Calculated properties

| formula | space group | case | method | remark | result | experiment |
|---|---|---|---|---|---|---|
| cubic Ti5SiN8 | F-43m, No. 216 | biaxially strained by +1% in the (001) plane | r2SCAN | - | volume 10.5 Å³ per atom | - |
| LiBaBi | P-6m2 | - | PBE | - | lowest optical phonon at the zone centre (negative if imaginary) 61.93 cm⁻¹ | - |
| monoclinic Ti5S8 | C2/m, No. 12 | biaxially strained by +2.4% in the (001) plane | r2SCAN | - | longest distance from S to its first shell of neighbours 2.534 Å; strain normal to the (001) plane -1.089 % | - |
| forsterite (dimagnesium silicate) | Pnma, No. 62 | - | PBE+D3 | doubtful: it includes the strain energy of another functional's geometry | formation energy -2.90 eV per atom | formation enthalpy -2174 kJ/mol (298 K) |
| CoCl2 | - | sheet, +1.5% uniaxial strain along a shortest lattice vector | SevenNet-0 (machine-learned potential) | - | energy relative to the unstrained cell 0.906 meV/atom; uniaxial stress, positive in tension 0.535 N/m | - |
| monoclinic manganese thiophosphate | C2/m, No. 12 | biaxially strained by -3% in the (001) plane | LDA | - | largest spin moment on one atom 4.053 μB | unstrained MnPS3 (C2/m): ordered moment 4.43 μB (for Mn, by neutron diffraction) |
| MgCd3ZnTe5 | Cm | +2% biaxial strain in the (001) plane | PBEsol | - | hole mass (harmonic mean over directions) 0.200 m_e; energy relative to the unstrained cell 4.061 meV/atom; mean in-plane stress, positive in tension 1.039 GPa | - |
| trigonal BaSr2MgGe2O8 | P-3m1, No. 164 | biaxially strained by -4.5% in the (0001) plane | PBE+D3(BJ) | - | calculated band gap 3.79 eV | - |
| V2W2CN3 | Pmm2 | - | PBEsol | - | calculated band gap 0.00 eV | - |
| orthorhombic VNbSe4 | Pmma, No. 51 | - | BLYP | - | density of states within about 0.4 eV of the Fermi level 0.558 states/eV per atom; spin polarisation near the Fermi level 53.19 %; largest spin moment on one atom 1.448 μB | - |
| Cu2TaCo3 | Cm | - | PBEsol | - | density of states within about 0.4 eV of the Fermi level 0.981 states/eV per atom; spin polarisation near the Fermi level -31.74 %; largest spin moment on one atom 1.166 μB | - |
| orthorhombic tridymite (silicon(IV) oxide) | C2221, No. 20 | uniaxial [010] strain of +1% | Tersoff (force field) | - | energy relative to the unstrained cell 0.447 meV/atom; uniaxial stress, positive in tension 0.942 GPa | - |
| rhombohedral PbMgSSe | R3m, No. 160 | - | PBEsol | - | hole mass (harmonic mean over directions) 0.283 m_e | - |
| monoclinic GeSiN2O | Cc, No. 9 | biaxially strained by +1.5% in the (001) plane | PBE0@PBE | - | calculated band gap 5.69 eV | - |
| monoclinic copper diarsenate | C2, No. 5 | biaxially strained by +2% in the (100) plane | SevenNet-l3i5 (machine-learned potential) | not the ground state | volume 13.5 Å³ per atom | unstrained Cu2As2O7 (C2/c): volume 12.40 Å³/atom (293 K, diffraction) |
| Hf6CN3 | Pm | +1.5% biaxial strain in the (100) plane | LAK | - | calculated band gap 0.00 eV | - |
| tetragonal SnFe2F6 | P42/mnm, No. 136 | - | PBE+U | - | largest spin moment on one atom 3.780 μB | - |
| anti-K2NiF4-type Ca4Bi2O | - | uniaxial [001] strain of +3% | PBE+D3(BJ) | - | energy relative to the unstrained cell 5.366 meV/atom; uniaxial stress, positive in tension 2.108 GPa | - |
| monoclinic ordered Ta0.25Nb0.75Se2 | P2/m, No. 10 | (100)-plane biaxial strain: +1.5%, cell clamped out of plane | PBE | - | density of states within about 0.4 eV of the Fermi level 0.648 states/eV per atom | - |
| SrSe | Fm-3m | on the lattice of CaSe | GW (G₀W₀@PBE) | - | calculated smallest direct gap 3.600 eV | unstrained SrSe (NaCl type, Fm-3m): smallest direct gap 4.47 eV (single crystal, 2 K, direct gap at X point) |
| tetragonal Zr3GeO8 | I-42m, No. 121 | uniaxial [110] strain of -2% | PET-MAD-S 1.6 (machine-learned potential) | - | energy relative to the unstrained cell 4.115 meV/atom; uniaxial stress, positive in tension -6.090 GPa | - |
| Sn3S4Se2 | Cm | -2.25% biaxial strain in the (001) plane | PBE+D3(BJ) | - | hole mass (harmonic mean over directions) 0.653 m_e; energy relative to the unstrained cell 10.83 meV/atom; mean in-plane stress, positive in tension -3.354 GPa | - |
| hexagonal In2PI | P-6m2, No. 187 | - | HSE06@PBE | - | calculated smallest direct gap 1.093 eV | - |
| cubic tritin tetranitride | I-43d, No. 220 | - | PBE | without LO-TO splitting | highest zone-center phonon 649 cm⁻¹ | - |